Calculations on LaSb3Se6 [Pmc21] with r2SCAN+D4 yield a ρ_calc of 5.77 g/cm^3 and an E_compound − E_competing phases of 34 meV/atom.

Calculations on Cs₂BeSiO₄ [Imm2, no. 44] with r2SCAN+rVV10 yield a mean atomic volume of 17.7 Å3/atom.

Calculations on ZnMo6S8 [P-1] with DFT (r2SCAN) yield a ΔHf of -0.77 eV atom⁻¹.

Calculations on La₂AlVO₆ [P2₁/c, no. 14] with DFT (r2SCAN) yield a theoretical Eg^dir of 0.60 eV.

Calculations on double perovskite Sr₂YRuO₆ with r2SCAN+rVV10 yield a ρ_calc of 5.65 g/cm^3, an E_compound − E_competing phases of -35 meV/atom and an E_coh of 5.99 eV atom⁻¹.

Calculations on LuNi₂O₄ [I4₁/a, no. 88] with DFT (r2SCAN) yield a maximum local magnetic moment of 0.48 Bohr magnetons, a μ0M of 0.16 T, a magnitude of the spin polarization at the Fermi level of 100 % and a FM stabilisation energy against the most favourable competing order of 1 meV per magnetic atom.

Experiment gives CaSnSiO5 (C2/c) a volume of 12.13 Å³/atom (300 K, diffraction). Calculations on CaSnSiO5 [C2/c] with r2SCANh yield a mean atomic volume of 12.2 Å3/atom.

Calculations on Y₃NF₆ [Fd-3m, no. 227] with hybrid DFT (HSE06) yield a theoretical Eg^dir of 4.44 eV.